Computed values

compound; symmetry; functional; remark; estimated Ce³⁺ 5d→4f emission energy [eV]
BaZrTeO6; P-31c; an estimate of Ce³⁺'s light (PBEsol ΔSCF and a learned potential's force constants, scaled to measurement); -; 3.48
BaSi(PO₄)₂; C2/m; an estimate of Ce³⁺'s light (PBEsol ΔSCF and a learned potential's force constants, scaled to measurement); -; 4.15
CaMgS₂; P3m1; an estimate of Ce³⁺'s light (r²SCAN+U ΔSCF and a learned potential's force constants, scaled to measurement); -; 2.62
monetite (DCPA); P1; an estimate of Ce³⁺'s light (r²SCAN+U ΔSCF and a learned potential's force constants, scaled to measurement); -; 3.57
lanthanum polyphosphate (LaP₃O₉); C222₁; an estimate of Ce³⁺'s light (r²SCAN+U ΔSCF and a learned potential's force constants, scaled to measurement); -; 4.15
zircon-type lutetium(III) phosphate; I4₁/amd; an estimate of Ce³⁺'s light (r²SCAN+U ΔSCF and a learned potential's force constants, scaled to measurement); -; 3.81
BaZn₂Si₂O₇; Cmcm; an estimate of Ce³⁺'s light (r²SCAN+U ΔSCF and a learned potential's force constants, scaled to measurement); -; 3.94
Y₄Ga₂O₉; P2₁/c; an estimate of Ce³⁺'s light (PBEsol ΔSCF and a learned potential's force constants, scaled to measurement); -; 2.42
Ca₅(AsO₄)₃Cl; P6₃; an estimate of Ce³⁺'s light (r²SCAN+U ΔSCF and a learned potential's force constants, scaled to measurement); -; 3.36
SrZrSi₂O₇; P2₁/c; an estimate of Ce³⁺'s light (r²SCAN+U ΔSCF and a learned potential's force constants, scaled to measurement); -; 3.98
SrHgSiS₄; Ama2; an estimate of Ce³⁺'s light (PBEsol ΔSCF and a learned potential's force constants, scaled to measurement); -; 2.93
CaGa₂B₂O₇; Cmcm; an estimate of Ce³⁺'s light (r²SCAN+U ΔSCF and a learned potential's force constants, scaled to measurement); -; 3.96
KGd(CO₃)₂; C2/c; an estimate of Ce³⁺'s light (PBEsol ΔSCF and a learned potential's force constants, scaled to measurement); -; 3.12
La₂SF₄; R-3m; an estimate of Ce³⁺'s light (PBEsol ΔSCF and a learned potential's force constants, scaled to measurement); -; 4.25
Y₂BeO₄; Pnma; an estimate of Ce³⁺'s light (r²SCAN+U ΔSCF and a learned potential's force constants, scaled to measurement); -; 2.77
Rb₂SrBr₄; Cmce; an estimate of Ce³⁺'s light (r²SCAN+U ΔSCF and a learned potential's force constants, scaled to measurement); in a strongly distorted host; 3.28